| Compound | Symmetry | Case | Theory | Remark | Result | expt. |
|---|---|---|---|---|---|---|
| Mo2P | I4/mcm | - | PBEsol | - | density of states within about 0.2 eV of the Fermi level 0.736 states/eV per atom; shear modulus (Hill average) 80.57 GPa; Young's modulus (Hill average) 218.8 GPa; elastic constant C11 455.4 GPa; elastic constant C12 199.8 GPa; elastic constant C13 229.0 GPa | - |
| C12H18Cd2Cl4N6Te2 | P-1 | - | r²SCAN+D4 | doubtful | mean electron effective mass 4.96 electron masses | - |
| Ga3B3As4Bi2 | P3m1 | uniaxially strained by +4.5% along [11-20] | r2SCAN | - | energy relative to the unstrained cell 15.97 meV/atom; uniaxial stress, positive in tension 5.465 GPa | - |
| Ni6SiSb | P4/mmm | - | WC | doubtful: it includes the strain energy of another functional's geometry | formation energy -0.30 eV per atom | - |
| SnGe2Si3N8 | Pm | - | MACE-MPA-0 (machine-learned potential) | - | shear modulus (Hill average) 69.01 GPa; Young's modulus (Hill average) 182.2 GPa; Poisson's ratio (Hill average) 0.320; Vickers hardness (empirical estimate) 10.42 GPa; longitudinal speed of sound in a polycrystal 7.643 km/s; transverse speed of sound in a polycrystal 3.932 km/s | - |
| Cu7Ti | Fm-3m | - | r2SCAN | - | volume 12.3 Å³ per atom | - |
| Be3PbS3Se | Pmm2 | - | WC | - | theoretical band gap 0.53 eV | - |
| Re6CoNi | P-6m2 | - | MACE-MPA-0 (machine-learned potential) | - | shear modulus (Hill average) 113.3 GPa; Young's modulus (Hill average) 304.9 GPa; elastic constant C11 502.2 GPa; elastic constant C12 278.4 GPa; elastic constant C13 214.1 GPa; elastic constant C33 536.3 GPa | - |
| Al4Ni3Ru2Nb | P4mm | - | SevenNet-0 (machine-learned potential) | - | formation energy -0.66 eV per atom | - |
| SnGa3Zn4Sr2 | P-4m2 | - | PBEsol | - | volume 20.7 Å³ per atom | - |
| Pb8Cd2Se3STe6 | Pm | - | PBEsol | doubtful: the cells may differ in a second way, such as a distortion that only some of them made, so their differences needn't come from the stated change | hole mass (harmonic mean over directions) 0.305 m_e | - |
| AlAuTi2 | I4/mmm | - | r²SCAN+SOC | - | density of states within about 0.2 eV of the Fermi level 1.185 states/eV per atom | - |
| orthorhombic antiperovskite Ca3SiO | Pnma | external pressure of 1.5 GPa | evGW0@r²SCAN | - | theoretical smallest direct gap 0.878 eV | Ca3SiO (Pnma) at ambient pressure: band gap 0.87 eV (powder, diffuse reflectance) |
| NiLaBaSbO6 | Cm | - | HSE06 | - | shortest distance from Sb to its first shell of neighbours 1.969 Å; longest distance from Sb to its first shell of neighbours 1.999 Å | - |
| HgPbCs2Cl6 | Fm-3m | uniaxially strained by -2.4% along [111] | PET-MAD-S 1.6+D3(BJ) (machine-learned potential) | - | energy relative to the unstrained cell 1.445 meV/atom; uniaxial stress, positive in tension -0.581 GPa | - |
| YLaO3 | Imma | ε_biax = -2% in the (100) plane | r2SCAN | - | mean electron effective mass 1.07 electron masses | - |
| CoB2SnO6 | R-3 | - | PET-OMat-S (machine-learned potential) | without LO-TO splitting | highest zone-center phonon frequency 1201 cm⁻¹ | - |
| HgCd3S2Te2 | R3m | - | AM05 | - | theoretical band gap 0.00 eV | - |
| Al7P6Sb | Cm | - | PBEsol | - | formation energy -0.48 eV per atom | - |
| NaKCsAs | P-3m1 | - | PBEsol | - | bulk modulus 13 GPa | - |
| PbPd5Sb | P4/mmm | - | r2SCAN | - | density 11.41 g/cm³; mean distance to the nearest neighbour 2.718 Å; lattice constant a 4.089 Å; lattice constant c 7.493 Å; mean distance from the Sb site to its 8 nearest neighbours 2.648 Å | - |
| AgPtBa4 | C2/m | - | PET-OMat-S (machine-learned potential) | - | volume 49.8 Å³ per atom | - |
| AlGaCo2Mn2Ti2 | P-4m2 | - | r2SCAN | doubtful | bulk modulus 125 GPa | - |
| Sc2Ba2O5 | Pbam | external pressure of 6 GPa | ωB97X | - | theoretical smallest direct gap 9.226 eV | - |
| In4Te3 | Pnnm | ε_biax = -3% in the (100) plane | r2SCAN | - | theoretical band gap 0.15 eV | unstrained In4Te3 (In4Se3 type, orthorhombic, Pnnm): band gap 0.48 eV (direct) |
| BaCa2Ag2Ga2 | R-3m | - | PET-OMat-S (machine-learned potential) | - | bulk modulus 31 GPa | - |
| B7N5P2 | R3m | ε_biax = +0.75% in the (11-20) plane | BEEF-vdW | - | density of states within about 0.4 eV of the Fermi level 0.051 states/eV per atom | - |
| Sr2SH2 | P-3m1 | [1-100]–[0001] shear strain: +2.25% | TPSS | - | theoretical smallest direct gap 3.269 eV | - |
| α-Mg2C3 | - | external pressure of 3 GPa | HSE06 | - | lattice constant a 5.234 Å; lattice constant b 6.328 Å; lattice constant c 3.668 Å; density 2.314 g/cm³; mean distance to the nearest neighbour 1.658 Å; shortest distance from C to its first shell of neighbours 1.317 Å | Mg2C3 (Pnnm): a = 5.279 Å (powder X-ray diffraction, on the paper's own axes); Mg2C3 (Pnnm) at ambient pressure: density 2.204 g/cm³ (X-ray) |
| Cu2Sr2O5 | Pbam | uniaxially strained by -1.2% along [100] | HSE06 | - | volume 12.3 Å³ per atom | - |
| WIn6O12 | R-3 | ε_biax = +2.4% in the (10-10) plane | r2SCAN | - | volume 12.7 Å³ per atom | unstrained WIn6O12 (R-3): volume 12.19 Å³/atom (diffraction) |
| coesite (SiO2) | - | uniaxially strained by -1.6% along [001] | BKS (force field) | - | energy relative to the unstrained cell 1.072 meV/atom; uniaxial stress, positive in tension -1.851 GPa | - |